Simulation summary

Formula  Space group  System  Functional  Result  expt.
coloradoite (mercuric telluride)  -  -  CHGNet 0.3.0 (machine-learned potential)  bulk modulus B 25 GPa  bulk modulus 43 GPa (zincblende)
YAsSe2Te2  P-6m2  on the lattice of YTaSe2Te2  PBE+D3(BJ)  calculated E$_g$ 0.00 eV  -
ZrTiN2  P4/mmm  -  PBE  density of states within about 0.2 eV of the Fermi energy 0.433 states/eV per atom; mean Fermi speed 7.034 10⁵ m/s  -
wurtzite indium(III) nitride  P6$_3$mc  -  AM05  V/N 15.9 Å³ per atom  volume 15.39 Å³/atom (diffraction)